DFT results

DFT-PBEsol predicts that CuInC$_{2}$O$_{6}$ in R-3 (pressurized to 1.5 GPa) has a lattice parameter a of 4.778 angstrom, a lattice parameter c of 15.42 angstrom, a mass density of 4.876 g/cc, an average nearest-neighbor distance of 1.473 angstrom, a minimum first-shell distance around C of 1.296 angstrom and a longest center-to-vertex distance in the C coordination polyhedron of 1.296 angstrom. In the lab, HgBr (I4/mmm) shows a = 4.66, c = 11.12 Å (HgCl type) and a density of 7.51 g/cm³. r2SCAN+D3(BJ) gives HgBr in I4/mmm a lattice parameter a of 4.643 angstrom, a lattice parameter c of 11.29 angstrom, a mass density of 7.652 g/cc, an average nearest-neighbor distance of 2.588 angstrom, a minimum first-shell distance around Br of 2.588 angstrom and a longest center-to-vertex distance in the Br coordination polyhedron of 2.588 angstrom. DFT-PBE gives ordered CoCuIn$_{0.5}$Al$_{0.5}$ in P-6m2 a lattice parameter a of 4.247 angstrom, a lattice parameter c of 5.185 angstrom, a mass density of 7.928 g/cc and an average nearest-neighbor distance of 2.435 angstrom. DFT-PBE predicts that GaAlBN$_{3}$ in P3m1 (pressurized to 3 GPa) has a lattice parameter a of 2.978 angstrom, a lattice parameter c of 14.62 angstrom, a mass density of 4.426 g/cc, an average nearest-neighbor distance of 1.735 angstrom, a minimum first-shell distance around N of 1.512 angstrom and a longest center-to-vertex distance in the N coordination polyhedron of 1.952 angstrom. Experiment gives HgS (P3121) a = 4.149, c = 9.495 Å (cinnabar, 298 K, X-ray diffraction) and a density of 8.1 g/cm³ (cinnabar). DFT-PBEsol gives HgS in P3$_{1}$21 a lattice parameter a of 3.874 angstrom, a lattice parameter c of 9.508 angstrom, a mass density of 9.380 g/cc and an average nearest-neighbor distance of 2.655 angstrom. PBE+D3(BJ) gives Ga8Te2Se5S in P3m1 (-0.5% uniaxial strain along [11-20]) a lattice parameter a of 3.835 angstrom, a lattice parameter c of 32.13 angstrom, a mass density of 5.047 g/cc, an average nearest-neighbor distance of 2.480 angstrom, a minimum first-shell distance around Ga of 2.417 angstrom and a longest center-to-vertex distance in the Ga coordination polyhedron of 2.616 angstrom. Experimentally, Ca2SiO4 (Pnma) has a = 11.211, b = 6.753, c = 5.074 Å (diffraction, on the paper's own axes). Experimentally, unstrained Ca2SiO4 (γ, Pnma) has a density of 2.97 g/cm³ (298 K). DFT-r2SCAN gives γ-Ca2SiO4 in Pnma (-3% biaxial strain in the (001) plane) a lattice parameter a of 10.90 angstrom, a unit-cell edge length b of 6.562 angstrom, a lattice parameter c of 5.202 angstrom, a mass density of 3.076 g/cc, an average nearest-neighbor distance of 1.818 angstrom and a minimum first-shell distance around Si of 1.627 angstrom. r2SCAN+D3(BJ) predicts that ZrSn$_{2}$S$_{6}$ in C2/m (under biaxial strain of -1.5% in the (001) plane) has a lattice parameter a of 18.85 angstrom, a unit-cell edge length b of 3.602 angstrom, a lattice parameter c of 5.984 angstrom, a mass density of 4.260 g/cc, an average nearest-neighbor distance of 2.546 angstrom and a minimum first-shell distance around S of 2.542 angstrom. rVV10 gives AsSb$_{3}$ in Cm (under biaxial strain of -1% in the (100) plane) a lattice parameter a of 12.21 angstrom, a unit-cell edge length b of 4.185 angstrom, a lattice parameter c of 4.817 angstrom, a mass density of 5.945 g/cc, an average nearest-neighbor distance of 2.776 angstrom and a minimum first-shell distance around As of 2.711 angstrom. DFT-r2SCAN gives Hf3Ti3N4O6 in Cm (-1.2% biaxial strain in the (001) plane) a lattice parameter a of 9.968 angstrom, a unit-cell edge length b of 3.871 angstrom, a lattice parameter c of 10.33 angstrom, a mass density of 6.926 g/cc, an average nearest-neighbor distance of 1.963 angstrom and a minimum first-shell distance around Hf of 1.998 angstrom. DFT-PBE predicts that ordered Ta$_{0.5}$Nb$_{0.5}$C in P-6m2 has a lattice parameter a of 3.705 angstrom, a lattice parameter c of 4.429 angstrom, a mass density of 9.394 g/cc, an average nearest-neighbor distance of 2.139 angstrom, a minimum first-shell distance around C of 2.139 angstrom and a longest center-to-vertex distance in the C coordination polyhedron of 2.215 angstrom. When BaH2 (Pnma) is measured, a = 6.792, b = 4.168, c = 7.858 Å (diffraction, on the paper's own axes) and the density is 4.21 g/cm³ (298 K). DFT-PBEsol gives orthorhombic BaH$_{2}$ a lattice parameter a of 6.694 angstrom, a unit-cell edge length b of 4.120 angstrom, a lattice parameter c of 7.758 angstrom, a mass density of 4.326 g/cc, an average nearest-neighbor distance of 2.639 angstrom and a shortest interatomic distance involving Ba of 2.568 angstrom. DFT-PBE gives ordered InGa$_{0.5}$Al$_{0.5}$S$_{3}$ in P-6m2 (pressurized to 1 GPa) a lattice parameter a of 3.989 angstrom, a lattice parameter c of 15.40 angstrom, a mass density of 4.057 g/cc, an average nearest-neighbor distance of 2.452 angstrom, a minimum first-shell distance around In of 2.672 angstrom and a longest center-to-vertex distance in the In coordination polyhedron of 2.678 angstrom. r2SCAN+D3(BJ) predicts that ordered HgCl$_{0.5}$I$_{0.5}$ in I4mm has a lattice parameter a of 4.753 angstrom, a lattice parameter c of 11.33 angstrom, a mass density of 7.311 g/cc, an average nearest-neighbor distance of 2.568 angstrom, a minimum first-shell distance around I of 2.726 angstrom and a longest center-to-vertex distance in the I coordination polyhedron of 2.726 angstrom. DFT-PBEsol gives Sc5C3N in P63mc (at 6 GPa) a lattice parameter a of 3.655 angstrom, a lattice parameter c of 22.57 angstrom, a mass density of 3.496 g/cc, an average nearest-neighbor distance of 2.109 angstrom, a minimum first-shell distance around Sc of 2.046 angstrom and a longest center-to-vertex distance in the Sc coordination polyhedron of 2.280 angstrom. DFT-r2SCAN gives ordered W$_{0.5}$Mo$_{0.5}$N in Pmm2 (uniaxially strained by +1.5% along [100]) a lattice parameter a of 2.903 angstrom, a unit-cell edge length b of 2.858 angstrom, a lattice parameter c of 4.955 angstrom, a mass density of 12.43 g/cc, an average nearest-neighbor distance of 2.173 angstrom and a minimum first-shell distance around W of 2.151 angstrom.